At the r²SCAN level, a (310) slab of Ti$_{5}$Ru in #12 shows a work function of 4.29 eV.

According to HSE06, Cd$_{2}$Ge$_{2}$AsP$_{3}$ in #5 has a computed least direct gap of 1.35 eV, a computed band gap with spin-orbit coupling of 1.33 eV, a density of 4.82 g/cm³ and an energy above competing phases of 4 meV/atom.

At the r2SCAN with spin-orbit coupling level, Sn$_{6}$S$_{5}$ in #12 shows a band gap by r2SCAN with spin-orbit coupling of 0.00 eV.

According to r²SCAN, TbPd2Si2 in I4/mmm has a volume of 17.0 Å³/atom. In the lab, TbPd2Si2 (I4/mmm) shows a volume of 16.34 Å³/atom (diffraction).

At the phonons alone in PBEsol, at 300 K level, Sc$_{3}$HfN$_{4}$ in #65 shows a mean free path of electrons at 300 K of 17.5 nm.

According to r²SCAN, PrTi$_{2}$Ir$_{2}$ in #139 has a highest vibration at Γ, without the longitudinal shift of 285 cm⁻¹, a lowest optical vibration of 95 cm⁻¹ and a root-mean-square frequency of the vibrations of 174 cm⁻¹.

According to r²SCAN, Zr$_{6}$AuBi$_{2}$ in #189 has a shear modulus of 56 GPa and a Young's modulus of 144 GPa.

At the r²SCAN level, AgCd$_{2}$BS$_{4}$ in #31 shows an energy of formation of -0.57 eV/atom.

At the r2SCAN+rVV10 level, a (001) slab of HoSe$_{2}$ in #129 shows a surface energy of 0.70 J/m2.

At the r2SCAN's bands fitted to HSE06's (with spin-orbit coupling) level, BaSe2S in P21 (temperature: 600, bands: hse06, doping: 19) shows a band gap of the bands used, in HSE06 with spin-orbit coupling, negative for an overlap of 2.04 eV.

At the r²SCAN level, NdFeCoSi$_{2}$ in #119 shows an energy of formation of -0.59 eV/atom.

According to isotropic Eliashberg theory in PBEsol, CrSi2-type niobium digermanide has a superconducting temperature by isotropic Eliashberg theory of 3.6 K. In the lab, NbGe2 (P6222) shows a superconducting temperature of 2 K (roughly, by heat capacity, on a single crystal).